GGA-PBEsol gives BaAg2SiSe4 in I222 (remark: without LO-TO splitting) a highest zone-center phonon frequency of 406 cm⁻¹. PBEsol0 predicts that Cs2MoOF5 in #107 (remark: without LO-TO splitting) has a highest zone-center phonon frequency of 998 cm⁻¹. rVV10 predicts that PtPdSe4 in #14 (remark: without LO-TO splitting) has a highest zone-center phonon frequency of 239 cm⁻¹. DFT-LDA gives L12 NbRu3 (under uniaxial strain of +1% in the [001] direction) (remark: without LO-TO splitting) a highest zone-center phonon frequency of 213 cm⁻¹. HSE gives KAgSe in #129 (+5.4% shear, axes [001] and [110]) (remark: without LO-TO splitting) a highest zone-center phonon frequency of 146 cm⁻¹. MACE-MPA-0 (machine-learned potential) gives ScAg5Si in #123 (remark: without LO-TO splitting) a highest zone-center phonon frequency of 223 cm⁻¹. GGA-PBEsol predicts that Ba2GaNbO6 in Fm-3m (+3% biaxial strain in the (111) plane, other dimensions held) (remark: without LO-TO splitting) has a highest zone-center phonon frequency of 702 cm⁻¹. GGA-PBEsol predicts that Mg2Cd2HgS5 in #44 (remark: without LO-TO splitting) has a highest zone-center phonon frequency of 353 cm⁻¹. GGA-PBEsol gives potassium tetrafluorogallate (KGaF4) in #123 (remark: without LO-TO splitting) a highest zone-center phonon frequency of 620 cm⁻¹. SevenNet-l3i5 (machine-learned potential) gives Ca2CrO4 in #139 (remark: without LO-TO splitting) a highest zone-center phonon frequency of 526 cm⁻¹. GGA-PBEsol predicts that β-cristobalite silica in #122 (remark: without LO-TO splitting) has a highest zone-center phonon frequency of 1109 cm⁻¹. Experiment gives SiO2 (P42/mnm) a highest zone-centre phonon of 966.2 cm⁻¹ (Raman). PET-MAD-S 1.6 (machine-learned potential) predicts that Sr2CuZn in #160 (under uniaxial strain of +3.6% in the [11-20] direction) (remark: without LO-TO splitting) has a highest zone-center phonon frequency of 167 cm⁻¹. PET-OMat-S (machine-learned potential) predicts that Cd3HgSe2Te2 in P3m1 (remark: without LO-TO splitting) has a highest zone-center phonon frequency of 172 cm⁻¹. GGA-PBEsol gives Fe3Co4Ge in #123 (P = 4 GPa) (remark: without LO-TO splitting) a highest zone-center phonon frequency of 314 cm⁻¹. r²SCAN gives Ruddlesden-Popper Ba2ZrO4 in #139 (P = 12 GPa) (remark: without LO-TO splitting) a highest zone-center phonon frequency of 611 cm⁻¹. PET-OMat-S (machine-learned potential) gives Mo3Cu in #10 (in the unit cell of Mo3Ag) (remark: without LO-TO splitting) a highest zone-center phonon frequency of 197 cm⁻¹. r²SCAN gives LiTlS in #156 (remark: without LO-TO splitting) a highest zone-center phonon frequency of 373 cm⁻¹. r²SCAN gives LaFeGe3 in #107 (remark: without LO-TO splitting) a highest zone-center phonon frequency of 306 cm⁻¹. SevenNet-l3i5 (machine-learned potential) gives CaNi3Al2 in #191 (P = 2 GPa) (remark: without LO-TO splitting) a highest zone-center phonon frequency of 414 cm⁻¹. GGA-PBEsol gives Ge3Si11 in #160 (+2.4% strain along [1-100], no Poisson relaxation) (remark: without LO-TO splitting) a highest zone-center phonon frequency of 485 cm⁻¹. DFT-LDA gives YAuSe2 in #166 (remark: without LO-TO splitting) a highest zone-center phonon frequency of 275 cm⁻¹. HSE predicts that Na3MnH6 in #148 ((11-20) biaxial strain, ε_∥ = -3.6%, ε_⊥ = 0) (remark: without LO-TO splitting) has a highest zone-center phonon frequency of 1844 cm⁻¹. GGA-PBEsol predicts that CuSnPTe in #160 (remark: without LO-TO splitting) has a highest zone-center phonon frequency of 337 cm⁻¹. GGA-PBEsol predicts that Ag2SeI4 in #87 (remark: without LO-TO splitting) has a highest zone-center phonon frequency of 148 cm⁻¹. GGA-PBEsol gives Ga7P2AsSb4 in R3m (remark: without LO-TO splitting) a highest zone-center phonon frequency of 344 cm⁻¹. DFT-LDA predicts that In5P4Sb in I-4m2 (-3% biaxial strain in the (001) plane) (remark: without LO-TO splitting) has a highest zone-center phonon frequency of 344 cm⁻¹. GFN1-xTB (tight binding) gives In3P2As in #31 (remark: without LO-TO splitting) a highest zone-center phonon frequency of 348 cm⁻¹. rVV10 gives SnGeSeTe in P21/m (+2% uniaxial strain along [010], other dimensions held) (remark: without LO-TO splitting) a highest zone-center phonon frequency of 183 cm⁻¹. HSE03 predicts that In6Al2O in #225 (in the unit cell of Sc6Al2O) (remark: without LO-TO splitting) has a highest zone-center phonon frequency of 277 cm⁻¹. PET-OMAD-S (machine-learned potential) gives Ag2CaPbBr6 in #146 (in the unit cell of Na2CaPbBr6) (remark: without LO-TO splitting) a highest zone-center phonon frequency of 160 cm⁻¹. r²SCAN predicts that CsSrCO3F in #187 (remark: without LO-TO splitting) has a highest zone-center phonon frequency of 1446 cm⁻¹. GGA-PBEsol gives TaMo7 in Cmmm (remark: without LO-TO splitting) a highest zone-center phonon frequency of 267 cm⁻¹.